First-principles data

## CaGe2O5 (P-1)
r2SCAN results
D_calc: 4.823 g/cm^3
mean nearest-neighbour distance: 1.841 angstrom
a-axis lattice constant: 5.431 angstrom
unit-cell edge length b: 5.550 angstrom
cell length c: 6.891 angstrom
mean bond length between the Ca site and its 7 nearest neighbours: 2.436 angstrom
expt.: c = 6.862 Å (powder X-ray diffraction, on the paper's own axes); CaGe2O5 (phase not stated): density = 4.86 g/cm³

## C4H12Br4FeAs (F-43m)
HSE06+D3 results
D_calc: 2.435 g/cm^3
mean nearest-neighbour distance: 1.411 angstrom
a-axis lattice constant: 11.17 angstrom
mean bond length between the As site and its 4 nearest neighbours: 1.908 angstrom

## cubic LaRuZn4 (F-43m, no. 216)
r2SCAN results
D_calc: 8.313 g/cm^3
mean nearest-neighbour distance: 2.723 angstrom
a-axis lattice constant: 7.372 angstrom
mean bond length between the La site and its 16 nearest neighbours: 3.095 angstrom

## Mn2NiMoO6 (R3)
r2SCAN results
remark: doubtful
D_calc: 5.797 g/cm^3
mean nearest-neighbour distance: 1.962 angstrom
a-axis lattice constant: 5.046 angstrom
cell length c: 14.05 angstrom
mean bond length between the Ni site and its 6 nearest neighbours: 2.081 angstrom